First-principles data

* Mg3NiO4 (R-3m, rhombohedral): r2SCAN+U (remark: the magnetic order is undecided) magnetic moment 0.25 μB per atom
* Mg6Se5S (C2/m, monoclinic), magnesium-site lanthanum: a hydrogen-like model (on r2SCAN's band mass) (remark: a hydrogen-like estimate) defect's deepest level by HSE06, from the nearer band edge 0.01 eV, La's donor level below the conduction-band bottom, by HSE06 0.01 eV
* Hf4FeBi2 (I4/mcm, tetragonal), (110)-oriented surface: r²SCAN work function 4.66 eV
* Sr2NiTeO6 (P-1, triclinic): r²SCAN volume 12.4 Å³ per atom; vs lab value: Sr2NiTeO6 (C2/m): volume 12.34 Å³/atom (diffraction)
* In16OsNb15O48 (R3, rhombohedral): r2SCAN+rVV10 density 5.54 g/cm³, energy above competing phases 130 meV/atom, cohesive energy 5.86 eV/atom, states at Fermi level 0.07 per eV per atom
* KIrS2 (R-3m, rhombohedral): HSE06 calculated least direct gap 2.50 eV, calculated band gap with spin-orbit coupling 2.35 eV
* lithium nickel vanadate (LiNiVO4) (Imma, orthorhombic): r2SCAN+U density 4.36 g/cm³, energy above competing phases -8 meV/atom; vs lab value: LiNiVO4 (spinel, Fd-3m): density 4.328 g/cm³ (X-ray density)
* BaDy2MnO5 (Pnma, orthorhombic): r2SCAN+U (remark: 4f levels left out) calculated band gap 1.95 eV
* PdSnSe2 (Pbcm, orthorhombic): r²SCAN formation energy -0.37 eV per atom
* CuGe53 (F-43m, cubic): r²SCAN bulk modulus 70 GPa
* V2TcRu (Fm-3m): r²SCAN largest atomic moment 0.48 μB, magnetisation 0.14 T, size of the spin polarisation at Fermi level 61 %, lead of parallel spins over the best other order 7 meV per magnetic atom
* Sc3SiTe2 (C2/m): r2SCAN+rVV10 formation energy -1.22 eV per atom